Crystal, Symmetry, System, Functional, Remark, Result, measured
ScSb3Se6, R-3m, R3m order with 0% unlike pairs, HSE, -, theoretical band gap 0.5 eV, -
MgPtSi, Pnma, -, MS2, -, density of states within about 0.4 eV of the Fermi level 0.299 states/eV per atom, -
tetragonal CrPd9Ag2, P4/mmm, alternating spin-up and spin-down (001) planes, MVS, -, density of states within about 0.4 eV of the Fermi level 1.102 states/eV per atom; largest spin moment on one atom 3.528 μB, -
CrAgNi2, F222, -, r²SCAN, -, net moment 0.0 μB per atom, -
trigonal ZrSeTe, P3m1, (0001) in-plane biaxial strain of -2.4%, HSE, -, density of states within about 0.2 eV of the Fermi level 0.166 states/eV per atom, -
Mg2BeCd3Te6, P3m1, -1.5% biaxial strain in the (0001) plane, r²SCAN, -, mean electron mass 0.15 electron masses, -
TaW2BC, Pmc21, -, MACE-MPA-0 (machine-learned potential), -, bulk modulus 346 GPa, -
monoclinic Ta2Ti3Si4, P21/c, -, PET-OMAD-S (machine-learned potential), -, shear modulus (Hill average) 107.3 GPa; Young's modulus (Hill average) 264.9 GPa; Poisson's ratio (Hill average) 0.234; longitudinal speed of sound in a polycrystal 6.321 km/s; transverse speed of sound in a polycrystal 3.724 km/s; elastic Debye temperature 501.2 K, -
Pb2Zr3O8, C2/m, -, GGA-PBEsol, -, energy of formation -2.7 eV per atom, -
orthorhombic GaAl4NAs4, Imm2, -, SevenNet-0 (machine-learned potential), -, energy of formation -0.4 eV per atom, -
monoclinic C7Br5N, Pc, -, r²SCAN+rVV10, -, theoretical band gap 3.0 eV, -
tetragonal Fe5Co2Ni, I4/mmm, (001) in-plane biaxial strain of +2%, GGA-PBEsol, -, net moment 2.2 μB per atom, -
orthorhombic CdHg3MgSe5, Imm2, P = 4.5 GPa, HSE, -, reflectance at 589 nm 23.67 %; refractive index at 589 nm 2.813; extinction coefficient at 193 nm 1.522, -
orthorhombic PdCo2PtGe2, Amm2, P = 1.5 GPa, HSE12s, -, density of states within about 0.4 eV of the Fermi level 0.238 states/eV per atom; largest spin moment on one atom 1.899 μB, -
tetragonal Co4Pd5In, P4/mmm, -, GGA-PBEsol, -, lowest optical phonon at the zone centre (negative if imaginary) 52.13 cm⁻¹, -
L12 CoPt3, -, -, r²SCAN, -, volume 14 Å³ per atom, volume 14.06 Å³/atom (diffraction)
rhombohedral YInTeSe, R3m, -, mTASK, -, mean electron mass 0.70 electron masses, -
hexagonal YbRh3B2, P6/mmm, -, MS2, -, density of states within about 0.2 eV of the Fermi level 0.168 states/eV per atom, -
triclinic C10H2F4O2Te, P-1, -, rVV10, doubtful, hole mass (harmonic mean over directions) 5.072 m_e, -
NiAs-type BaO, -, (11-20) in-plane biaxial strain of -2.4%, GGA-PBEsol, -, "median energy of the optical transitions 7.391 eV; energy relative to the unstrained cell 9.775 meV/atom; mean in-plane stress, positive in tension -3.117 GPa", -
rhombohedral CoAgRu5, R3m, -, SevenNet-0 (machine-learned potential), without LO-TO splitting, top optical phonon 248 cm⁻¹, -
CaBi2TiO6, P-6m2, on the lattice of CaBi2HfO6, HSE, -, theoretical band gap 1.4 eV, -
Sn2SeTe, Cm, "+1% uniaxial strain along [100], other dimensions held", B3LYP, -, theoretical band gap 1.2 eV, -
trigonal AuCu3Sn4, P-3m1, +1% [11-20] uniaxial strain, r²SCAN, -, volume 20 Å³ per atom, -
monoclinic Fe3Cu5, P2/m, -, GGA-PBEsol, "doubtful: the cells may be in different spin or electronic states, so their differences needn't come from the stated change", mean distance from the Cu site to its 12 nearest neighbours 2.528 Å, -
monoclinic InAl7As7P, Cm, -, HSE, -, theoretical band gap 2.0 eV, -
cubic CuAg7, Fm-3m, -, GGA-PBEsol, without LO-TO splitting, top optical phonon 197 cm⁻¹, -
cubic AgFeIr2, Fm-3m, -, PBEsol+SOC, -, "density of states within about 0.2 eV of the Fermi level 1.048 states/eV per atom; largest spin moment on one atom 2.872 μB; largest orbital moment on one atom, in size 0.117 μB", -
hexagonal TiNb2AlC2, P63/mmc, keeping the HfNb2AlC2 lattice, GGA-PBEsol, -, density of states within about 0.4 eV of the Fermi level 0.340 states/eV per atom, -
Ta2Se5, Pmmn, -2% biaxial strain in the (001) plane, rVV10, -, "hole mass (harmonic mean over directions) 0.543 m_e; energy relative to the unstrained cell 4.532 meV/atom; mean in-plane stress, positive in tension -1.126 GPa", -
orthorhombic Hf4Ni4BiSb3, Fmm2, -, HSE06+D3(BJ), -, theoretical band gap 0.0 eV, -
tetragonal CsNa2NbO4, I-42m, -, optB88-vdW, doubtful, hole mass (harmonic mean over directions) 2.381 m_e, -